tetragonal MnNbZn$_6$ in P4/mmm by SevenNet-l3i5 (machine-learned potential) → C$_{44}$ 48.45 GPa, Poisson's ratio (Hill) 0.365, polycrystalline longitudinal elastic wave velocity v$_l$ 4.398 km s⁻¹, isotropic aggregate V$_S$ 2.028 km s⁻¹, Debye temperature Θ$_D$ from the average sound velocity 277.4 K
tetragonal Al$_4$V$_5$ in I4/mmm by MACE-MPA-0 (machine-learned potential) → C$_{44}$ 88.53 GPa, Poisson's ratio (Hill) 0.302, polycrystalline longitudinal elastic wave velocity v$_l$ 6.302 km s⁻¹, isotropic aggregate V$_S$ 3.353 km s⁻¹, Debye temperature Θ$_D$ from the average sound velocity 461.3 K
hexagonal In$_2$OSn in P6$_3$/mmc by MACE-MPA-0 (machine-learned potential) → C$_{44}$ 8.31 GPa, Poisson's ratio (Hill) 0.407, polycrystalline longitudinal elastic wave velocity v$_l$ 3.057 km s⁻¹, isotropic aggregate V$_S$ 1.211 km s⁻¹, Debye temperature Θ$_D$ from the average sound velocity 146.2 K
NbNi2Rh3Al2 in P3m1 by PET-OMat-S (machine-learned potential) → C$_{44}$ 44.46 GPa, Poisson's ratio (Hill) 0.368, polycrystalline longitudinal elastic wave velocity v$_l$ 5.483 km s⁻¹, isotropic aggregate V$_S$ 2.503 km s⁻¹, Debye temperature Θ$_D$ from the average sound velocity 346.7 K
tetragonal MoPtTi$_2$ in P4/mmm by EAM (force field) → C$_{44}$ 91.39 GPa, Poisson's ratio (Hill) 0.346, polycrystalline longitudinal elastic wave velocity v$_l$ 5.063 km s⁻¹, isotropic aggregate V$_S$ 2.459 km s⁻¹, Debye temperature Θ$_D$ from the average sound velocity 323.6 K
In5AlP3Sb3 in P3m1 by DFT (r2SCAN) → C$_{44}$ 24.42 GPa, Poisson's ratio (Hill) 0.286, Vickers hardness predicted by an empirical model 4.154 GPa, polycrystalline longitudinal elastic wave velocity v$_l$ 4.285 km s⁻¹, isotropic aggregate V$_S$ 2.347 km s⁻¹, Debye temperature Θ$_D$ from the average sound velocity 252.6 K
VAs in I41md by DFT (r2SCAN) → C$_{44}$ 97.89 GPa, Poisson's ratio (Hill) 0.257, polycrystalline longitudinal elastic wave velocity v$_l$ 6.385 km s⁻¹, isotropic aggregate V$_S$ 3.652 km s⁻¹, Debye temperature Θ$_D$ from the average sound velocity 490.1 K
Sn3NO4F3 in R3 by SevenNet-l3i5 (machine-learned potential) → C$_{44}$ 4.00 GPa, Poisson's ratio (Hill) 0.361, polycrystalline longitudinal elastic wave velocity v$_l$ 1.879 km s⁻¹, isotropic aggregate V$_S$ 0.875 km s⁻¹, Debye temperature Θ$_D$ from the average sound velocity 110.8 K
rhombohedral InO$_6$SbSc$_2$ in R3, on the lattice of Sc2BiSbO6 by SevenNet-0 (machine-learned potential) → C$_{44}$ 23.68 GPa, Poisson's ratio (Hill) 0.196, polycrystalline longitudinal elastic wave velocity v$_l$ 4.200 km s⁻¹, isotropic aggregate V$_S$ 2.583 km s⁻¹, Debye temperature Θ$_D$ from the average sound velocity 346.5 K
Mg2HgBN3 in I4/mmm, #139 by PET-OMAD-S (machine-learned potential) → C$_{44}$ 33.97 GPa, Poisson's ratio (Hill) 0.366
Ti6ScInN2 in P4/mmm by PET-OMAD-S (machine-learned potential) → C$_{44}$ 67.85 GPa, Poisson's ratio (Hill) 0.321, polycrystalline longitudinal elastic wave velocity v$_l$ 6.408 km s⁻¹, isotropic aggregate V$_S$ 3.287 km s⁻¹, Debye temperature Θ$_D$ from the average sound velocity 449.3 K
tetragonal Al$_4$GaIr$_5$ in P4/mmm by PET-OMat-S (machine-learned potential) → C$_{44}$ 112.6 GPa, Poisson's ratio (Hill) 0.326, polycrystalline longitudinal elastic wave velocity v$_l$ 4.992 km s⁻¹, isotropic aggregate V$_S$ 2.536 km s⁻¹, Debye temperature Θ$_D$ from the average sound velocity 352.6 K
trigonal F$_9$NiTi$_2$ in P$\bar{3}$m1 by DFT-PBEsol → C$_{44}$ 10.98 GPa, highest spin magnetic moment among all atomic sites 1.455 μ_B, Poisson's ratio (Hill) 0.411, polycrystalline longitudinal elastic wave velocity v$_l$ 5.939 km s⁻¹, isotropic aggregate V$_S$ 2.307 km s⁻¹, Debye temperature Θ$_D$ from the average sound velocity 319.1 K
rhombohedral CoTiV$_3$Zr in R3m by PET-OMat-S (machine-learned potential) → C$_{44}$ 41.02 GPa, Poisson's ratio (Hill) 0.377, polycrystalline longitudinal elastic wave velocity v$_l$ 5.548 km s⁻¹, isotropic aggregate V$_S$ 2.463 km s⁻¹, Debye temperature Θ$_D$ from the average sound velocity 334.9 K
hexagonal CGaNbZr in P$\bar{6}$m2 by PET-OMat-S (machine-learned potential) → C$_{44}$ 94.48 GPa, Poisson's ratio (Hill) 0.245, polycrystalline longitudinal elastic wave velocity v$_l$ 6.047 km s⁻¹, isotropic aggregate V$_S$ 3.516 km s⁻¹, Debye temperature Θ$_D$ from the average sound velocity 462.4 K
trigonal Ag$_2$Cu$_3$FeSn$_6$ in P3m1 by PET-OMat-S (machine-learned potential) → C$_{44}$ 30.58 GPa, Poisson's ratio (Hill) 0.369, polycrystalline longitudinal elastic wave velocity v$_l$ 3.362 km s⁻¹, isotropic aggregate V$_S$ 1.533 km s⁻¹, Debye temperature Θ$_D$ from the average sound velocity 187.2 K
tetragonal Ga$_4$ScTa$_2$ in I4/mmm, on the lattice of ScV2Ga4 by MACE-MPA-0 (machine-learned potential) → C$_{44}$ 71.66 GPa, Poisson's ratio (Hill) 0.340, polycrystalline longitudinal elastic wave velocity v$_l$ 5.829 km s⁻¹, isotropic aggregate V$_S$ 2.870 km s⁻¹, Debye temperature Θ$_D$ from the average sound velocity 384.6 K
hexagonal C$_2$Sc$_4$SeSn in P$\bar{6}$m2 by PET-OMat-S (machine-learned potential) → C$_{44}$ 56.90 GPa, Poisson's ratio (Hill) 0.213, polycrystalline longitudinal elastic wave velocity v$_l$ 6.323 km s⁻¹, isotropic aggregate V$_S$ 3.819 km s⁻¹, Debye temperature Θ$_D$ from the average sound velocity 483.8 K
tetragonal BLaPt$_3$ in P4mm by PET-OMat-S (machine-learned potential) → C$_{44}$ 51.51 GPa, Poisson's ratio (Hill) 0.349, polycrystalline longitudinal elastic wave velocity v$_l$ 4.024 km s⁻¹, isotropic aggregate V$_S$ 1.935 km s⁻¹, Debye temperature Θ$_D$ from the average sound velocity 251.9 K
rhombohedral Pb$_3$S$_3$SeSn in R3m by PET-OMAD-S (machine-learned potential) → C$_{44}$ 45.34 GPa, Poisson's ratio (Hill) 0.300, polycrystalline longitudinal elastic wave velocity v$_l$ 3.402 km s⁻¹, isotropic aggregate V$_S$ 1.819 km s⁻¹, Debye temperature Θ$_D$ from the average sound velocity 204.6 K
Sn13C in I-4m2 by PET-OMat-S (machine-learned potential) → C$_{44}$ 27.35 GPa, Poisson's ratio (Hill) 0.288, Vickers hardness predicted by an empirical model 2.936 GPa, polycrystalline longitudinal elastic wave velocity v$_l$ 3.434 km s⁻¹, isotropic aggregate V$_S$ 1.873 km s⁻¹, Debye temperature Θ$_D$ from the average sound velocity 193.3 K
trigonal Cr$_2$N$_4$VW in P3m1 by PET-OMat-S (machine-learned potential) → C$_{44}$ 57.84 GPa, Poisson's ratio (Hill) 0.392, polycrystalline longitudinal elastic wave velocity v$_l$ 6.339 km s⁻¹, isotropic aggregate V$_S$ 2.670 km s⁻¹, Debye temperature Θ$_D$ from the average sound velocity 411.3 K
W2Co3Al3 in P4mm by MACE-MPA-0 (machine-learned potential) → C$_{44}$ 115.9 GPa, Poisson's ratio (Hill) 0.295, polycrystalline longitudinal elastic wave velocity v$_l$ 5.355 km s⁻¹, isotropic aggregate V$_S$ 2.886 km s⁻¹, Debye temperature Θ$_D$ from the average sound velocity 407.3 K
tetragonal FeNi$_3$Pt$_4$ in P4/mmm by PET-OMat-S (machine-learned potential) → C$_{44}$ 107.0 GPa, Poisson's ratio (Hill) 0.297, polycrystalline longitudinal elastic wave velocity v$_l$ 4.332 km s⁻¹, isotropic aggregate V$_S$ 2.327 km s⁻¹, Debye temperature Θ$_D$ from the average sound velocity 325.0 K
trigonal Al$_3$Co$_2$Pt in P3m1 by EAM (force field) (remark: doubtful: it relaxed to a cell whose proportions differ from the given one's by over 8%) → C$_{44}$ 39.36 GPa, Poisson's ratio (Hill) 0.321, polycrystalline longitudinal elastic wave velocity v$_l$ 4.571 km s⁻¹, isotropic aggregate V$_S$ 2.350 km s⁻¹, Debye temperature Θ$_D$ from the average sound velocity 322.5 K
Cr2AuSe4 in Fd-3m by DFT-PBEsol → C$_{44}$ 23.87 GPa, highest spin magnetic moment among all atomic sites 2.758 μ_B, Poisson's ratio (Hill) 0.390, polycrystalline longitudinal elastic wave velocity v$_l$ 4.005 km s⁻¹, isotropic aggregate V$_S$ 1.704 km s⁻¹, Debye temperature Θ$_D$ from the average sound velocity 209.4 K
face-centered cubic Pt by DFT (LDA) → C$_{44}$ 89.67 GPa, Poisson's ratio (Hill) 0.388, polycrystalline longitudinal elastic wave velocity v$_l$ 4.256 km s⁻¹, isotropic aggregate V$_S$ 1.822 km s⁻¹, Debye temperature Θ$_D$ from the average sound velocity 250.1 K; vs expt.: C44 76 GPa (fcc), Poisson's ratio 0.38 (polycrystal, 295 K), longitudinal speed of sound 3.96 km/s (polycrystal, 293 K), transverse speed of sound 1.67 km/s (298 K), Debye temperature 226 K (from elastic constants, from elastic moduli)
rhombohedral Co$_4$Fe in R$\bar{3}$m by EAM (force field) → C$_{44}$ 45.55 GPa, Poisson's ratio (Hill) 0.356, polycrystalline longitudinal elastic wave velocity v$_l$ 5.214 km s⁻¹, isotropic aggregate V$_S$ 2.468 km s⁻¹, Debye temperature Θ$_D$ from the average sound velocity 369.4 K
rhombohedral AlCu$_2$InO$_4$ in R$\bar{3}$m by SevenNet-l3i5 (machine-learned potential) → C$_{44}$ 27.38 GPa, Poisson's ratio (Hill) 0.355, polycrystalline longitudinal elastic wave velocity v$_l$ 6.062 km s⁻¹, isotropic aggregate V$_S$ 2.871 km s⁻¹, Debye temperature Θ$_D$ from the average sound velocity 418.1 K
hexagonal Ba$_2$CuLiP$_2$ in P$\bar{6}$m2 by PET-OMat-S (machine-learned potential) → C$_{44}$ 31.96 GPa, Poisson's ratio (Hill) 0.223, polycrystalline longitudinal elastic wave velocity v$_l$ 4.461 km s⁻¹, isotropic aggregate V$_S$ 2.664 km s⁻¹, Debye temperature Θ$_D$ from the average sound velocity 301.6 K
CoP2O6 in P-31m, on the lattice of CoAs2O6 by DFT-PBEsol → C$_{44}$ 39.40 GPa, highest spin magnetic moment among all atomic sites 2.646 μ_B, Poisson's ratio (Hill) 0.225, polycrystalline longitudinal elastic wave velocity v$_l$ 6.728 km s⁻¹, isotropic aggregate V$_S$ 4.008 km s⁻¹, Debye temperature Θ$_D$ from the average sound velocity 616.0 K
cubic Co$_2$Pu in Fd$\bar{3}$m by DFT-PBEsol (remark: doubtful) → C$_{44}$ 57.25 GPa, highest spin magnetic moment among all atomic sites 4.477 μ_B, Poisson's ratio (Hill) 0.340, polycrystalline longitudinal elastic wave velocity v$_l$ 3.660 km s⁻¹, isotropic aggregate V$_S$ 1.803 km s⁻¹, Debye temperature Θ$_D$ from the average sound velocity 251.3 K